Calculated properties

PBE gives PbRuO₃ in Pm3̄m a C44 of 59.28 GPa, a maximum site-projected spin moment of 0.993 μ_B, a ν_VRH of 0.333, an aggregate compressional wave velocity V_P of 5.111 km s⁻¹, a polycrystalline shear wave velocity of 2.557 km s⁻¹ and a Debye temperature derived from elastic moduli of 366.0 K.
MACE-MPA-0 (machine-learned potential) gives ZnBi₂PbO₆ in R3 a C44 of 22.06 GPa, a ν_VRH of 0.378, an aggregate compressional wave velocity V_P of 3.462 km s⁻¹, a polycrystalline shear wave velocity of 1.534 km s⁻¹ and a Debye temperature derived from elastic moduli of 210.5 K.
LDA gives simple cubic tin a C44 of 5.14 GPa.
SevenNet-l3i5 (machine-learned potential) predicts that Mn₃Fe₃Ge₂ in R3̄m has a C44 of 60.88 GPa, a ν_VRH of 0.337, an aggregate compressional wave velocity V_P of 5.849 km s⁻¹, a polycrystalline shear wave velocity of 2.901 km s⁻¹ and a Debye temperature derived from elastic moduli of 425.2 K.
PBE+D3 predicts that Ga₄SbAs₂P in P4̄2m (remark: doubtful) has a C44 of 46.46 GPa, a ν_VRH of 0.241, an empirically estimated Vickers hardness of 5.747 GPa, an aggregate compressional wave velocity V_P of 4.726 km s⁻¹, a polycrystalline shear wave velocity of 2.762 km s⁻¹ and a Debye temperature derived from elastic moduli of 315.3 K.
SevenNet-0 (machine-learned potential) gives In₅GaN₄As₂ in P31m a C44 of 21.41 GPa, a ν_VRH of 0.366, an empirically estimated Vickers hardness of 3.565 GPa, an aggregate compressional wave velocity V_P of 4.255 km s⁻¹, a polycrystalline shear wave velocity of 1.954 km s⁻¹ and a Debye temperature derived from elastic moduli of 245.6 K.
MEAM (force field) predicts that Fe₃CoNi₂ in P4/mmm has a C44 of 85.36 GPa, a ν_VRH of 0.344, an aggregate compressional wave velocity V_P of 5.791 km s⁻¹, a polycrystalline shear wave velocity of 2.821 km s⁻¹ and a Debye temperature derived from elastic moduli of 418.4 K.
EAM (force field) predicts that PdFe in P4/mmm (keeping the NiFe lattice) has a C44 of 144.6 GPa, a ν_VRH of 0.402, an aggregate compressional wave velocity V_P of 5.964 km s⁻¹, a polycrystalline shear wave velocity of 2.415 km s⁻¹ and a Debye temperature derived from elastic moduli of 362.4 K.
MACE-MPA-0 (machine-learned potential) gives Pb₃HfTi₂O₉ in P4mm a C44 of 6.05 GPa and a ν_VRH of 0.356.
PET-MAD-S 1.6 (machine-learned potential) gives GaAl₂F₉ in P3̄m1 a C44 of 106.0 GPa.
GFN1-xTB (tight binding) predicts that wurtzite aluminum arsenide (keeping the GaAs lattice) has a C44 of 20.78 GPa, a ν_VRH of 0.192, an aggregate compressional wave velocity V_P of 4.365 km s⁻¹, a polycrystalline shear wave velocity of 2.694 km s⁻¹ and a Debye temperature derived from elastic moduli of 306.4 K. When unstrained AlAs (F-43m) is measured, the Poisson's ratio is 0.27 and the longitudinal speed of sound is 5.7 km/s (approximate, derived from GaAs/AlAs superlattice line frequencies with elastic model, along growth axis, Raman folded acoustic phonons). When unstrained AlAs (sphalerite, F-43m) is measured, the Debye temperature is 417 K.
PBEsol gives Al₂NP in R3m a C44 of 48.32 GPa.
PET-OMat-S+D3(BJ) (machine-learned potential) predicts that In₄Te₂SeS in P3m1 has a C44 of 10.71 GPa.
revPBE gives Ag in Fm-3m a C44 of 39.83 GPa. As measured, Ag (Fm-3m) has a C44 of 46.1 GPa (A1, single crystal, 298 K, adiabatic).
PET-OMat-S (machine-learned potential) predicts that MoIrCuAl₆ in I4mm has a C44 of 47.41 GPa.
MACE-MPA-0 (machine-learned potential) predicts that α-quartz germanium oxide in P3₂21 has a C44 of 31.98 GPa, a ν_VRH of 0.239, an aggregate compressional wave velocity V_P of 4.336 km s⁻¹, a polycrystalline shear wave velocity of 2.539 km s⁻¹ and a Debye temperature derived from elastic moduli of 344.8 K. Experimentally, it has a C44 of 37 GPa (single crystal, Brillouin scattering), a longitudinal speed of sound of 4.1 km/s (α-quartz, polycrystal) and a transverse speed of sound of 2.55 km/s (α-quartz, polycrystal). Experimentally, GeO2 (amorphous) has a Poisson's ratio of 0.192. Experimentally, GeO2 (rutile, P42/mnm) has a Debye temperature of 773.3 K (293 K, from elastic constants, Hill average of single-crystal elastic constants, ultrasonic pulse).
SevenNet-0 (machine-learned potential) gives Mg₂Cd₂Se₃Te in P3m1 a C44 of 11.63 GPa, a ν_VRH of 0.357, an aggregate compressional wave velocity V_P of 3.673 km s⁻¹, a polycrystalline shear wave velocity of 1.730 km s⁻¹ and a Debye temperature derived from elastic moduli of 186.2 K.
PET-OMat-S (machine-learned potential) predicts that InGaNAs in R3m has a C44 of 29.33 GPa, a ν_VRH of 0.283, an empirically estimated Vickers hardness of 6.105 GPa, an aggregate compressional wave velocity V_P of 4.811 km s⁻¹, a polycrystalline shear wave velocity of 2.646 km s⁻¹ and a Debye temperature derived from elastic moduli of 325.3 K.
GFN1-xTB (tight binding) predicts that Al3PAs2 in I-4m2 has a C44 of 41.22 GPa, a ν_VRH of 0.301, an empirically estimated Vickers hardness of 4.717 GPa, an aggregate compressional wave velocity V_P of 5.713 km s⁻¹, a polycrystalline shear wave velocity of 3.047 km s⁻¹ and a Debye temperature derived from elastic moduli of 364.3 K.
PET-OMat-S (machine-learned potential) gives Co₄ZnPb in P6̄m2 a C44 of 11.62 GPa, a ν_VRH of 0.394, an aggregate compressional wave velocity V_P of 3.997 km s⁻¹, a polycrystalline shear wave velocity of 1.672 km s⁻¹ and a Debye temperature derived from elastic moduli of 235.9 K.
SevenNet-l3i5 (machine-learned potential) predicts that GdRuNiSi₂ in I4̄m2 has a C44 of 56.41 GPa.
MACE-MPA-0+D3(BJ) (machine-learned potential) predicts that LaBiAl2O6 in P-3m1 has a C44 of 108.6 GPa.
EAM (force field) predicts that hcp gold in P6₃/mmc has a C44 of 21.73 GPa, a ν_VRH of 0.419, an aggregate compressional wave velocity V_P of 3.259 km s⁻¹, a polycrystalline shear wave velocity of 1.218 km s⁻¹ and a Debye temperature derived from elastic moduli of 159.9 K. When Au (Fm-3m) is measured, the Poisson's ratio is 0.44 (annealed) and the transverse speed of sound is 1200 m/s (293 K, hard-drawn). When Au (phase not stated) is measured, the longitudinal speed of sound is 3.24 km/s (hard drawn, isotropic) and the Debye temperature is 165 K (value at absolute zero).
PET-MAD-S 1.6+D3(BJ) (machine-learned potential) gives Y₅AlP₆ in P6̄m2 a C44 of 24.93 GPa and a ν_VRH of 0.388.
r2SCAN predicts that Mo (molybdenum) in Im3̄m has a C44 of 101.8 GPa, a ν_VRH of 0.305, an aggregate compressional wave velocity V_P of 6.559 km s⁻¹, a polycrystalline shear wave velocity of 3.476 km s⁻¹ and a Debye temperature derived from elastic moduli of 461.9 K. Experiment gives it a C44 of 108.9 GPa (298 K, ultrasonic pulse superposition), a Poisson's ratio of 0.321 (bcc, 293 K), a longitudinal speed of sound of 6.25 km/s (polycrystal, 295 K), a transverse speed of sound of 3350 m/s, or 3.35 km/s (bcc) and a Debye temperature of 380 K (bcc, mean value).
PET-OMat-S (machine-learned potential) gives Al₆N₅P in P3m1 a C44 of 86.76 GPa, a ν_VRH of 0.254, an empirically estimated Vickers hardness of 13.64 GPa, an aggregate compressional wave velocity V_P of 9.458 km s⁻¹, a polycrystalline shear wave velocity of 5.433 km s⁻¹ and a Debye temperature derived from elastic moduli of 787.2 K.
PET-MAD-S 1.6 (machine-learned potential) predicts that Sc₂AgSnN₄ in P6̄m2 has a C44 of 71.86 GPa, a ν_VRH of 0.366, an aggregate compressional wave velocity V_P of 6.160 km s⁻¹, a polycrystalline shear wave velocity of 2.831 km s⁻¹ and a Debye temperature derived from elastic moduli of 395.8 K.
MACE-MPA-0 (machine-learned potential) predicts that In₆P₅As in P3m1 has a C44 of 23.38 GPa.
Tersoff (force field) predicts that C (carbon) in R3̄ has a C44 of 249.8 GPa, a ν_VRH of 0.177, an empirically estimated Vickers hardness of 52.15 GPa, an aggregate compressional wave velocity V_P of 15.71 km s⁻¹, a polycrystalline shear wave velocity of 9.844 km s⁻¹ and a Debye temperature derived from elastic moduli of 1818 K. Experiment gives C (diamond, Fd-3m) a Poisson's ratio of 0.07 (indenter), a Knoop hardness of 7000 kgf/mm², or 68.65 GPa (298 K), a longitudinal speed of sound of 17.5 km/s, a transverse speed of sound of 12300 m/s and a Debye temperature of 1860 K (approximate).
PET-OMat-S+D3(BJ) (machine-learned potential) predicts that Zn₇S₅Se₂ in R3m has a C44 of 27.02 GPa.
PET-MAD-S 1.6 (machine-learned potential) predicts that Si₅C₃Ge₂ in I4̄m2 has a C44 of 114.4 GPa.
PET-OMat-S (machine-learned potential) gives Ga₇P₂As₅ in R3m a C44 of 35.48 GPa, a ν_VRH of 0.237, an empirically estimated Vickers hardness of 6.106 GPa, an aggregate compressional wave velocity V_P of 4.957 km s⁻¹, a polycrystalline shear wave velocity of 2.909 km s⁻¹ and a Debye temperature derived from elastic moduli of 337.8 K.